We ran rVV10 on the hexagonal Ir3Pt (0001) surface [P6_3/mmc] (t_film = 4.5 Å) and found that its mean density of states in a window of roughly ±0.2 eV centred on E_F is 1.316 states/eV per atom.
We ran DFT (PBEsol) on Ga substituting for C (site 2 of 4) in SnGe7C4 [Cm] (25% Ga) and found that its lattice constant a is 13.80 Å, its cell parameter along the b axis is 3.526 Å, its c-axis lattice parameter is 8.958 Å, its average distance from the dopant site to its 4 nearest neighbors is 2.356 Å and its relative change in volume per atom is 9.924 %.
We ran DFT-LDA on rhombohedral Al2AsB2PSb2 [R3m] (remark: doubtful: it includes the strain energy of another functional's geometry) and found that its formation energy is -0.03 eV/atom.
When the orthorhombic ordered NiSi0.5Ge0.5 (010) surface [Pmc2_1] (t_film = 5.7 Å) is calculated with DFT (PBE), the theoretical E_g is 0.00 eV.
We ran r2SCAN meta-GGA on Cl substituting for O (site 1 of 3) in TiV3O8 [Cmmm] (1 in 16) and found that its mean density of states in a window of roughly ±0.4 eV centred on E_F is 0.210 states/eV per atom, its spin polarization near E_F is 98.93 %, its total magnetic moment per cell is 7 Bohr magnetons and its maximum site-projected spin moment is 1.021 Bohr magnetons.
When the fluorite CaF2 (111) surface (t_film = 12.5 Å) is calculated with PET-MAD-S 1.6 (machine-learned potential), the surface energy γ is 0.50 J m⁻². Experimentally, it has a surface energy of 0.45 J/m² (single crystal, (111) face, low temperature, cleavage).
When the orthorhombic AlAs2In2Sb (100) surface [Imm2] (t_film = 6.5 Å) is calculated with RPBE, the ionisation energy is 4.78 eV.
When a neutral Ge interstitial in Sn2GeSi [P3m1] (32-atom cell, from the pure elements) is calculated with DFT-LDA (remark: doubtful), the E_form is 1.50 eV.
When the (010) surface of PdSeS [Pca21] (11.4 Å film) is calculated with HSE06 hybrid DFT (remark: doubtful: the step to a band edge, which was taken from another method's bands, may not hold here), the theoretical direct gap E_g,dir is 0.328 eV. As measured, bulk PdSeS (alloy, Pbca) has a band gap of 0.65 eV.
We ran PBEsol0 on Si_P in monoclinic AlNa3P2 [C2/c] (sublattice concentration 1/8) (remark: doubtful) and found that its theoretical widest band gap in the vicinity of the Fermi level is 1.404 eV.
We ran rev-vdW-DF2 on Si_B (site 2 of 8) in monoclinic B12C2Ge [Cm] (sublattice concentration 1/24) (remark: doubtful) and found that its total magnetic moment per cell is 0.210 Bohr magnetons and its maximum site-projected spin moment is 0.040 Bohr magnetons.
When a neutral Zr-on-Hf antisite (site 1 of 2) in Hf3ZrO8 [Pmm2] (24-atom cell, from the pure elements) is calculated with DFT (PBEsol) (remark: doubtful: it includes the strain energy of another functional's geometry), the E_form is -0.03 eV.
When monoclinic Al2GaInO6 [Cm] is calculated with DFT (PBE), the average bond length from Ga to its 4 closest atoms is 1.861 Å and the average bond length from In to its 4 closest atoms is 2.145 Å.
When a (0001) film of Tc (thickness ≈ 9 Å, Fe substituted for the outermost Tc) is calculated with DFT (PBE), the theoretical E_g is 0.00 eV.
We ran DFT-LDA on a sheet of monoclinic MoSe2 [P2_1/m] (1L) and found that its theoretical E_g is 0.00 eV. In the lab, MoSe2 (monolayer, P63/mmc) shows a band gap of 2.17 eV (monolayer, 6 K, scanning tunnelling spectroscopy).
We ran HSE06@PBE on N_O (2-fold site) in orthorhombic Li2O5Si2 [Ccc2] (sublattice concentration 1/20) and found that its theoretical widest band gap in the vicinity of the Fermi level is 3.839 eV, its theoretical energy gap between occupied and unoccupied states is 2.581 eV, its total magnetic moment per cell is 1 Bohr magnetons and its maximum site-projected spin moment is 0.258 Bohr magnetons.
We ran PBE+D3(BJ) on a sheet of monoclinic HfPtSe2Te2 [Pm] (1L) and found that its mean nearest-neighbour (NN) spacing is 2.623 Å, its thickness d from the bottommost to the topmost atom is 3.675 Å, its lattice constant a is 3.786 Å and its cell parameter along the b axis is 6.271 Å.
We ran GLLB-SC on the trigonal SeTe2Zn3 (11-20) surface [P3m1] (t_film = 4.2 Å) and found that its theoretical E_g is 3.96 eV.
We ran PW91 on PdNi [R-3m] and found that its mean density of states in a window of roughly ±0.2 eV centred on E_F is 1.587 states/eV per atom, its ⟨v_F⟩ is 2.894 10⁵ m/s, its spin polarization near E_F is -75.50 % and its maximum site-projected spin moment is 0.785 Bohr magnetons.
When cubic F4MgN4Sc4Zn [F-43m] is calculated with DFT (PBE), the ΔH_mix relative to MgSc2N2F2 (F-43m) and ZnSc2N2F2 (F-43m) is -57.87 meV/atom, the Poisson's ratio ν_H in the Hill approximation is 0.313, the polycrystalline longitudinal sound velocity is 6.530 km/s, the shear sound speed (polycrystalline) is 3.407 km/s and the elastic Debye temperature θ_D is 479.1 K.
We ran MS2 on the (110) surface of zinc-blende GaAs [F-43m] (4.0 Å film) (remark: doubtful: it includes the strain energy of another functional's geometry) and found that its surface energy γ is 0.57 J m⁻². When it is measured, the surface energy is 0.73 J/m² (single crystal, (110) face, indentation bend fracture).
We ran HSE06@PBE on a sheet of monoclinic HfSSe [P2_1/m] (1L) and found that its theoretical E_g is 1.58 eV.
When the rhombohedral ordered GaP0.2As0.8 (11-20) surface [R3m] (t_film = 4.0 Å) is calculated with revTPSS, the theoretical direct gap E_g,dir is 1.854 eV. Experiment gives GaP0.2As0.8 (alloy, F-43m) a band gap of 1.67 eV (polycrystal, 1e+17 carriers per cm³, 300 K, direct, electroreflectance).
When the rhombohedral InO3Sc (0001) surface [R-3] (t_film = 9.7 Å) is calculated with DFT (PBE), the surface energy γ is 1.06 J m⁻².
When the hexagonal AlAs3GaIn (10-10) surface [P6_3mc] (t_film = 10.6 Å) is calculated with r2SCAN meta-GGA, the ionisation energy is 5.08 eV.
We ran DFT-LDA on a sheet of tetragonal CuO2Sn [P4mm] (3-layer) (remark: doubtful) and found that its cleaving energy is 0.44 J m⁻².
We ran DFT-LDA on Ga_Ge (site 6 of 7) in rhombohedral ordered Sn0.125Ge0.875 [R3m] (sublattice concentration 1/28) (remark: doubtful: it includes the strain energy of another functional's geometry) and found that its substitution energy is -0.03 eV.
We ran DFT (PBEsol) on the hexagonal MoRu3 (0001) surface [P6_3/mmc] (t_film = 6.5 Å) and found that its mean nearest-neighbour (NN) spacing is 2.588 Å, its vertical distance between the film's topmost and bottommost nuclei is 4.155 Å and its minimum nearest-neighbour distance is 2.568 Å.
We ran DFT-LDA on a neutral W vacancy in WMoN2 [P63/mmc] (32-atom cell, from the pure elements) (remark: doubtful: it includes the strain energy of another functional's geometry) and found that its E_form is 1.38 eV.
When N_C in a sheet of C (5.56% N doping) is calculated with DFT (PBE), the thickness d from the bottommost to the topmost atom is 0.000 Å, the average distance from the dopant site to its 3 nearest neighbors is 1.416 Å and the per-atom area change ΔA/A_0 is -0.676 %.
We ran r²SCAN+D4 on the CdTe (110) surface (t_film = 11.7 Å) and found that its electron affinity (EA) is 3.76 eV. In experiments on CdTe (F-43m), the electron affinity is 4.4 eV (approximate value).
We ran PET-OMat-S (machine-learned potential) on neutral V_Mo (site 2 of 4) in orthorhombic ordered W0.375Mo0.625 [Pmmm] (32-atom host supercell, W-rich regime) and found that its E_form is 3.13 eV.